Compound  Symmetry  Case  Functional  Remark  Result  experiment
Bi2SSe2  -  two-dimensional crystal  PBEsol+D3(BJ)  -  electron affinity (EA) 4.8 eV  -
Sn2Ge2Se2TeS  Pm  1 + 1 superlattice  HSE06@PBE  -  computed bandgap energy 1.2 eV  -
SnS2  -  two-dimensional crystal, bilayer, 180° twist, S on top of Sn  PBEsol+D3  -  computed direct gap Eg,dir 1.650 eV  -
tetragonal Li2SrTa2O7  No. 139  -  LDA  -  formation energy -3.2 eV per atom  -
InS  -  two-dimensional crystal, two monolayers stacked with a 180° twist, sulfur above sulfur  PBE+D3(BJ)  -  ionization potential 6.2 eV  -
hexagonal LiScS2  No. 187  -  PBE  doubtful  electron band mass 0.98 m0  -
tetragonal BiOCl  No. 129  -  SevenNet-0 (machine-learned potential)  doubtful: it relaxed to a cell whose proportions differ from the given one's by over 8%  volume 21 Å³/atom  volume = 18.59 Å³/atom (diffraction)
monoclinic ordered Cd0.75Zn0.25Te0.25S0.25Se0.5  No. 6  2/2 SL  PBE  doubtful: it includes the strain energy of another functional's geometry  formation energy -0.6 eV per atom  -
tetragonal AgPtCuAl  No. 123  1/1 SL  PBE  -  electronic DOS in a window of about ±0.4 eV centered on the Fermi energy 0.288 states/eV per atom  -
tetragonal FeCo2BSn  No. 123  -  PET-OMat-S (machine-learned potential)  -  volume 12 Å³/atom  -
tetragonal TiVCo4Sn2  No. 129  2/2 SL  PBEsol  doubtful  electronic DOS in a window of about ±0.4 eV centered on the Fermi energy 0.721 states/eV per atom; spin polarisation near the Fermi level 25.30 %  -
CrSe2  -  sheet, two layers, turned 180°, Se over Cr  rVV10  -  a 3.497 angstrom; ⟨dNN⟩ 2.512 angstrom; vertical distance between the top and bottom atoms 8.990 angstrom; center-to-center interlayer distance 5.998 angstrom  -
monoclinic ordered W0.5Mo0.5PAs  No. 8  -  PBEsol  -  volume 16 Å³/atom  -
trigonal CrSiMo2N4  No. 164  2/2 SL  PBEsol  -  electronic DOS in a window of about ±0.4 eV centered on the Fermi energy 0.479 states/eV per atom  -
BiSbSeTe2  -  two-dimensional crystal, 2L, parallel, top-layer Te over bottom-layer Bi  PBE+D3(BJ)  -  a 4.224 angstrom; ⟨dNN⟩ 2.976 angstrom; vertical distance between the top and bottom atoms 17.58 angstrom; center-to-center interlayer distance 10.22 angstrom  -
PdAu  P-6m2  -  PET-OMat-S (machine-learned potential)  -  formation energy -0.1 eV per atom  -